{"formula": "AlN5Sc4", "sg": "#12", "xc": "DFT (PBE)", "E_f [eV per atom]": -1.73}
{"formula": "HfInO6TlZr", "sg": "#8", "xc": "DFT (PBEsol)", "E_f [eV per atom]": -2.35}
{"formula": "perovskite BaS3Zr", "sg": "#62", "xc": "DFT (PBE)", "E_f [eV per atom]": -1.86}
{"formula": "AgCa", "sg": "#63", "xc": "DFT (PBE)", "E_f [eV per atom]": -0.34, "lab value": "formation enthalpy = -56 kJ/mol, or -0.29 eV per atom (by solution calorimetry)"}
{"formula": "Al4Ba", "sg": "#139", "xc": "RPBE", "remark": "doubtful: it includes the strain energy of another functional's geometry", "E_f [eV per atom]": -0.22, "lab value": "formation enthalpy = -28 kcal/mol (298 K)"}
{"formula": "Fe2Te3S", "sg": "Pm", "xc": "SevenNet-l3i5 (machine-learned potential)", "E_f [eV per atom]": -0.23}
{"formula": "S8TiZr3", "sg": "#166", "xc": "optB86b-vdW", "E_f [eV per atom]": -1.65}
{"formula": "AuCo2NiSn4", "sg": "P2/m", "xc": "DFT (PBE)", "remark": "doubtful: it includes the strain energy of another functional's geometry", "E_f [eV per atom]": -0.10}
{"formula": "NiPd", "sg": "#166", "xc": "MACE-MPA-0 (machine-learned potential)", "E_f [eV per atom]": 0.06}
{"formula": "Cu3ZnO4", "sg": "Pmmm", "xc": "LAK", "remark": "doubtful: it includes the strain energy of another functional's geometry", "E_f [eV per atom]": -0.90}
{"formula": "CdHgS2", "sg": "#156", "xc": "DFT (PBEsol)", "E_f [eV per atom]": -0.43}
{"formula": "Pb2CGe", "sg": "R3m", "xc": "PBE+D3", "remark": "doubtful: it includes the strain energy of another functional's geometry", "E_f [eV per atom]": 0.98}
{"formula": "AsPSe10Ti2Tl2", "sg": "#8", "xc": "DFT (PBEsol)", "remark": "doubtful: it includes the strain energy of another functional's geometry", "E_f [eV per atom]": -0.47}
{"formula": "Nb2Ta", "sg": "#69", "xc": "PET-OMat-S (machine-learned potential)", "E_f [eV per atom]": 0.00}
{"formula": "NbW2", "sg": "#139", "xc": "DFT (PBE)", "E_f [eV per atom]": -0.06}
{"formula": "Bi2Al4O9", "sg": "Pbam", "xc": "DFT (PBE)", "remark": "doubtful: it includes the strain energy of another functional's geometry", "E_f [eV per atom]": -2.38}
{"formula": "C6Ge2SiSn3", "sg": "#8", "xc": "r2SCAN meta-GGA", "remark": "doubtful: it includes the strain energy of another functional's geometry", "E_f [eV per atom]": 0.51}
{"formula": "HfSSe", "sg": "#156", "xc": "DFT (PBE)", "remark": "doubtful: it includes the strain energy of another functional's geometry", "E_f [eV per atom]": -1.46}
{"formula": "GePt4Si3", "sg": "#6", "xc": "r2SCAN meta-GGA", "E_f [eV per atom]": -0.63}
{"formula": "alpha-CaF2", "xc": "DFT (PBE)", "remark": "doubtful: it includes the strain energy of another functional's geometry", "E_f [eV per atom]": -3.96, "lab value": "formation enthalpy = -1228 kJ/mol, or -4.2425 eV/atom (fluorite, 298.15 K)"}
{"formula": "ScAuSi", "sg": "P-6m2", "xc": "DFT (PBEsol)", "E_f [eV per atom]": -0.83}
{"formula": "GaAl4P5", "sg": "Imm2", "xc": "r2SCAN meta-GGA", "E_f [eV per atom]": -0.70}
{"formula": "AuCoAs2", "sg": "P-3m1", "xc": "DFT (PBEsol)", "remark": "doubtful: it includes the strain energy of another functional's geometry", "E_f [eV per atom]": -0.08}
{"formula": "O5TaV", "sg": "#10", "xc": "r2SCAN meta-GGA", "E_f [eV per atom]": -2.69}
{"formula": "AsIn4P2Sb", "sg": "#111", "xc": "DFT (PBEsol)", "E_f [eV per atom]": -0.13}
{"formula": "Al3As3GaSb", "sg": "#160", "xc": "DFT (PBEsol)", "E_f [eV per atom]": -0.30}
{"formula": "Cd3SeTe2", "sg": "#44", "xc": "WC", "remark": "doubtful: it includes the strain energy of another functional's geometry", "E_f [eV per atom]": -0.40}
{"formula": "Mo2WO9", "sg": "P-3m1", "xc": "DFT (PBEsol)", "E_f [eV per atom]": -2.03}
{"formula": "Ge10Si3Sn3", "sg": "#44", "xc": "LAK", "remark": "doubtful: it includes the strain energy of another functional's geometry", "E_f [eV per atom]": 0.07}
{"formula": "Hf8C5", "sg": "R-3m", "xc": "WC", "remark": "doubtful: it includes the strain energy of another functional's geometry", "E_f [eV per atom]": -0.84}
{"formula": "MnBi2Se2Te2", "sg": "R-3m", "xc": "PW91", "remark": "doubtful: it includes the strain energy of another functional's geometry", "E_f [eV per atom]": -0.27}
{"formula": "FeCo2Ni2", "sg": "C2/m", "xc": "RPBE", "remark": "doubtful: it includes the strain energy of another functional's geometry", "E_f [eV per atom]": 0.03}